Calculated properties

Pt2Bi (P4/nmm) / SevenNet-l3i5 (machine-learned potential) (remark: doubtful: it relaxed to a cell whose proportions differ from the given one's by over 8%) / elastic tensor component C11 98.83 GPa / elastic tensor component C12 142.9 GPa / elastic tensor component C13 125.2 GPa / elastic tensor component C33 179.5 GPa / elastic tensor component C44 21.52 GPa
Cs2InAlCl6 (Fm-3m), on the lattice of Cs2InAlBr6 / PET-OMAD-S (machine-learned potential) / elastic tensor component C11 17.24 GPa / elastic tensor component C12 3.18 GPa / elastic tensor component C44 -22.85 GPa
Sr2NiReO6 (Fm-3m) / SevenNet-l3i5 (machine-learned potential) / elastic tensor component C11 132.8 GPa / elastic tensor component C12 145.9 GPa / elastic tensor component C44 49.22 GPa
Cu₂CaSnSe₄ (#121) / PET-OMAD-S+D3(BJ) (machine-learned potential) (remark: doubtful: it relaxed to a cell whose proportions differ from the given one's by over 8%) / elastic tensor component C11 80.39 GPa / elastic tensor component C12 66.07 GPa / elastic tensor component C13 51.05 GPa / elastic tensor component C33 47.53 GPa / elastic tensor component C44 -3.60 GPa
silver(I) nitrate (#160) / PBEsol / elastic tensor component C11 81.45 GPa / elastic tensor component C12 68.28 GPa / elastic tensor component C13 19.84 GPa / elastic tensor component C33 44.43 GPa / elastic tensor component C44 1.04 GPa
Ti2YScO6 (P3m1) / MACE-MPA-0 (machine-learned potential) / elastic tensor component C11 214.3 GPa / elastic tensor component C12 185.5 GPa / elastic tensor component C13 131.0 GPa / elastic tensor component C33 224.7 GPa / elastic tensor component C44 86.92 GPa
Fe₂CoNi (#99) / PET-OMat-S (machine-learned potential) / elastic tensor component C11 148.3 GPa / elastic tensor component C12 170.8 GPa / elastic tensor component C13 118.1 GPa / elastic tensor component C33 222.9 GPa / elastic tensor component C44 98.41 GPa
PtFe (Pm-3m), on the lattice of MnFe / PET-OMat-S (machine-learned potential) / elastic tensor component C11 345.2 GPa / elastic tensor component C12 639.3 GPa / elastic tensor component C44 330.2 GPa
Pb₃ZnSSe₃ (#160) / PET-OMat-S (machine-learned potential) / elastic tensor component C11 35.96 GPa / elastic tensor component C12 19.62 GPa / elastic tensor component C13 21.07 GPa / elastic tensor component C33 55.05 GPa / elastic tensor component C44 -0.95 GPa
CaPt₂Cd (#225) / r2SCAN (remark: doubtful: the cell is unstable against strain in DFT) / elastic tensor component C11 66.15 GPa / elastic tensor component C12 128.8 GPa / elastic tensor component C44 54.48 GPa
fcc Fe (Fm-3m) / r2SCAN (remark: not the ground state; doubtful) / elastic tensor component C11 111.2 GPa / elastic tensor component C12 202.9 GPa / elastic tensor component C44 73.93 GPa; vs expt.: C11 154 GPa (fcc, 1428 K), C12 122 GPa (γ (fcc), single crystal, 1428 K, adiabatic, approximate), C44 77 GPa (γ (fcc), single crystal, 1428 K, adiabatic, approximate)
niobium metal (#225) / PBEsol (remark: doubtful: the cell is unstable against strain in DFT) / elastic tensor component C11 -26.24 GPa / elastic tensor component C12 277.4 GPa / elastic tensor component C44 -67.31 GPa
PdIrGe (#194) / MACE-MPA-0 (machine-learned potential) / elastic tensor component C11 216.0 GPa / elastic tensor component C12 306.6 GPa / elastic tensor component C13 153.7 GPa / elastic tensor component C33 349.6 GPa / elastic tensor component C44 43.36 GPa
LiMgP (#129) / BLYP (remark: doubtful: the cell is unstable against strain in DFT) / elastic tensor component C11 88.56 GPa / elastic tensor component C12 0.34 GPa / elastic tensor component C13 18.06 GPa / elastic tensor component C33 75.46 GPa / elastic tensor component C44 -40.04 GPa
Co₂NiGe₂Si (#156) / MACE-MPA-0 (machine-learned potential) (remark: doubtful: it relaxed to a cell whose proportions differ from the given one's by over 8%) / elastic tensor component C11 178.3 GPa / elastic tensor component C12 213.0 GPa / elastic tensor component C13 84.25 GPa / elastic tensor component C33 111.8 GPa / elastic tensor component C44 -928.8 GPa
RbTlTe₂ (#194) / PET-OMat-S (machine-learned potential) / elastic tensor component C11 -13.45 GPa / elastic tensor component C12 63.95 GPa / elastic tensor component C13 14.50 GPa / elastic tensor component C33 36.24 GPa / elastic tensor component C44 4.86 GPa
PbTiN₂ (#156) / PBE+D3(BJ) (remark: doubtful: the cell is unstable against strain in DFT) / elastic tensor component C11 181.5 GPa / elastic tensor component C12 87.69 GPa / elastic tensor component C13 10.63 GPa / elastic tensor component C33 49.04 GPa / elastic tensor component C44 -13.87 GPa
KNa2BN2 (I4/mmm) / LDA / elastic tensor component C11 92.08 GPa / elastic tensor component C12 23.37 GPa / elastic tensor component C13 40.52 GPa / elastic tensor component C33 92.11 GPa / elastic tensor component C44 -3.80 GPa
Hg₂STe (#115) / PBE+D3 (remark: doubtful) / elastic tensor component C11 69.27 GPa / elastic tensor component C12 30.12 GPa / elastic tensor component C13 41.88 GPa / elastic tensor component C33 54.56 GPa / elastic tensor component C44 -11.28 GPa
B2 TaRu (#221) / SevenNet-l3i5 (machine-learned potential) (remark: doubtful: the cell is unstable against strain in DFT) / elastic tensor component C11 251.4 GPa / elastic tensor component C12 260.6 GPa / elastic tensor component C44 73.86 GPa
MgSnS₂ (#99) / LDA (remark: doubtful: the cell is unstable against strain in DFT) / elastic tensor component C11 -100.9 GPa / elastic tensor component C12 263.0 GPa / elastic tensor component C13 4.00 GPa / elastic tensor component C33 37.94 GPa / elastic tensor component C44 0.85 GPa
FeRu (#221) / PBEsol (remark: not the ground state; doubtful) / elastic tensor component C11 322.8 GPa / Poisson's ratio ν_H in the Hill approximation 0.316 / longitudinal wave velocity of the polycrystalline aggregate 6.146 km s⁻¹
NaRbAu₂ (#225) / PET-OMAD-S (machine-learned potential) / elastic tensor component C11 27.68 GPa / elastic tensor component C12 18.07 GPa / elastic tensor component C44 -11.36 GPa
AgCu₇O₄ (#166) / WC / elastic tensor component C11 175.7 GPa / elastic tensor component C12 171.6 GPa / elastic tensor component C13 109.6 GPa / elastic tensor component C33 108.6 GPa / elastic tensor component C44 3.82 GPa
CuSnO₂ (#107) / CHGNet 0.3.0 (machine-learned potential) (remark: doubtful: it relaxed to a cell whose proportions differ from the given one's by over 8%) / elastic tensor component C11 85.73 GPa / elastic tensor component C12 63.67 GPa / elastic tensor component C13 10.02 GPa / elastic tensor component C33 11.71 GPa / elastic tensor component C44 -0.38 GPa
Y3ScIn4Ga4N12 (P3m1) / PET-MAD-S 1.6 (machine-learned potential) / elastic tensor component C11 287.3 GPa / elastic tensor component C12 189.7 GPa / elastic tensor component C13 95.03 GPa / elastic tensor component C33 375.2 GPa / elastic tensor component C44 76.08 GPa
CoCuAl₃ (#107) / PET-OMat-S (machine-learned potential) / elastic tensor component C11 173.8 GPa / elastic tensor component C12 80.73 GPa / elastic tensor component C13 100.5 GPa / elastic tensor component C33 125.0 GPa / elastic tensor component C44 -19.32 GPa
cuprite (dicopper oxide) / PBEsol (remark: doubtful) / elastic tensor component C11 140.0 GPa / elastic tensor component C12 125.1 GPa / Poisson's ratio ν_H in the Hill approximation 0.479 / longitudinal wave velocity of the polycrystalline aggregate 4.683 km s⁻¹ / polycrystalline shear wave velocity 0.945 km s⁻¹ / elastic Debye temperature θ_D 138.0 K; vs expt.: C11 126.1 GPa (cuprite, 293 K), C12 105 GPa, Poisson's ratio 0.455 (Cu2O type, Hill average from single-crystal elastic constants, ultrasonic pulse), longitudinal speed of sound 4.5 km/s (single crystal), Debye temperature 181 K (from elastic constants)
tungsten trisulphide (#129) / PBE / elastic tensor component C11 84.10 GPa / elastic tensor component C12 45.43 GPa / elastic tensor component C13 1.37 GPa / elastic tensor component C33 3.16 GPa / elastic tensor component C44 -0.40 GPa
AuCu₂ (#225) / PBE (remark: doubtful: the cell is unstable against strain in DFT) / elastic tensor component C11 87.69 GPa / elastic tensor component C12 97.52 GPa / elastic tensor component C44 -15.66 GPa
YGaN₂ (#166) / PBE (remark: doubtful: the cell is unstable against strain in DFT) / elastic tensor component C11 295.4 GPa / elastic tensor component C12 133.9 GPa / elastic tensor component C13 85.86 GPa / elastic tensor component C33 325.3 GPa / elastic tensor component C44 53.15 GPa
yttrium(III) oxide (#164), same cell size and shape as La₂O₃ / PBE / elastic tensor component C11 105.7 GPa / elastic tensor component C12 29.59 GPa / elastic tensor component C13 23.75 GPa / elastic tensor component C33 99.48 GPa / elastic tensor component C44 20.93 GPa